* 2H-vanadium diselenide: r2SCAN+D3(BJ) (remark: without LO-TO splitting) maximum zone-center phonon frequency (no LO-TO splitting) 359 1/cm
* monoclinic ordered SrZn1.5Cd0.5O3 (#5): HISS+SOC (remark: without LO-TO splitting) maximum zone-center phonon frequency (no LO-TO splitting) 658 1/cm
* cubic MoRuNiAl (#216): PBEsol (remark: without LO-TO splitting) maximum zone-center phonon frequency (no LO-TO splitting) 310 1/cm
* Al5P4As (Imm2): r2SCAN (remark: without LO-TO splitting) maximum zone-center phonon frequency (no LO-TO splitting) 452 1/cm
* zinc-blende gallium antimonide, under biaxial strain of +2% in the (001) plane, other dimensions fixed: r2SCAN (remark: without LO-TO splitting) maximum zone-center phonon frequency (no LO-TO splitting) 212 1/cm; vs expt.: GaSb (F-43m): highest zone-centre phonon = 226 cm⁻¹ (by Raman scattering, on a bulk sample)
* triclinic SeAt (#2): LDA (remark: doubtful: it relaxed to a cell whose proportions differ from the given one's by over 8%; without LO-TO splitting) maximum zone-center phonon frequency (no LO-TO splitting) 223 1/cm
* tetragonal EuAg2GaGe (#107): MACE-MPA-0 (machine-learned potential) (remark: without LO-TO splitting) maximum zone-center phonon frequency (no LO-TO splitting) 200 1/cm
* zinc-blende cadmium telluride: optB88-vdW (remark: doubtful: the differences between the cells may be largely numerical noise or rounding; without LO-TO splitting) maximum zone-center phonon frequency (no LO-TO splitting) 134 1/cm; vs expt.: highest zone-centre phonon = 141 cm⁻¹ (Raman scattering)
* monoclinic Sc2AlN3 (#12), [010]–[100] shear strain: +1.5%: HSE06 (remark: without LO-TO splitting) maximum zone-center phonon frequency (no LO-TO splitting) 779 1/cm
* orthorhombic Fr2CuAgTiSe4 (#21): PET-MAD-S 1.6+D3(BJ) (machine-learned potential) (remark: without LO-TO splitting) maximum zone-center phonon frequency (no LO-TO splitting) 316 1/cm
* monoclinic niobium diarsenide (#12): N12 (remark: without LO-TO splitting) maximum zone-center phonon frequency (no LO-TO splitting) 307 1/cm; vs expt.: highest zone-centre phonon = 300 cm⁻¹ (monoclinic, single crystal, 10 K, polarized Raman scattering)
* HgTe (P42/mnm): LDA+U+SOC (remark: without LO-TO splitting) maximum zone-center phonon frequency (no LO-TO splitting) 148 1/cm; vs expt.: HgTe (zinc blende, F-43m): highest zone-centre phonon = 116 cm⁻¹ (film, 1.5 K, resonant Raman scattering)
* monoclinic TeSe2 (#5), uniaxial strain ∥ [010]: +1.6%, transverse dimensions constant: rVV10 (remark: doubtful: it relaxed to a cell whose proportions differ from the given one's by over 8%; without LO-TO splitting) maximum zone-center phonon frequency (no LO-TO splitting) 168 1/cm
* tetragonal CaCu2Sn (#123): PBEsol (remark: without LO-TO splitting) maximum zone-center phonon frequency (no LO-TO splitting) 241 1/cm
* PbSn (R-3m): PBEsol (remark: without LO-TO splitting) maximum zone-center phonon frequency (no LO-TO splitting) 161 1/cm
* tetragonal ordered Hf0.5Ti1.5CN (#123): GFN1-xTB (tight binding) (remark: without LO-TO splitting) maximum zone-center phonon frequency (no LO-TO splitting) 721 1/cm